Computed values

When Sn3Mo2Sb in Fmm2, #42 is calculated with HISS, the cell volume per atom is 20.1 A^3/atom.
We ran PET-MAD-S 1.6 (machine-learned potential) on Pb2Mg2Cs4As3P in Fmm2, #42 and found that its cell volume per atom is 34.1 A^3/atom.
When SnBaO3 in Imma, #74 is calculated with HSEsol, the cell volume per atom is 13.7 A^3/atom. In experiments on SnBaO3 (Pm-3m), the volume is 13.87 Å³/atom (diffraction).
We ran PET-OMat-S (machine-learned potential) on scheelite-type VYO4 and found that its cell volume per atom is 12.2 A^3/atom. In the lab, VYO4 (I41/amd) shows a volume of 13.28 Å³/atom (diffraction).
We ran PBEsol on Cd2SiSeS3 in P1, #1 and found that its cell volume per atom is 23.2 A^3/atom.
When ZnAu2TiLa in I-4m2, #119 is calculated with r2SCAN, the cell volume per atom is 21.2 A^3/atom.
We ran r²SCAN+D3(BJ)-ATM+SOC on InPt2Sc in I-4m2, #119 and found that its cell volume per atom is 17.2 A^3/atom.
We ran PBEsol on Sc6Mg2C in Fm-3m, #225 and found that its cell volume per atom is 21.3 A^3/atom.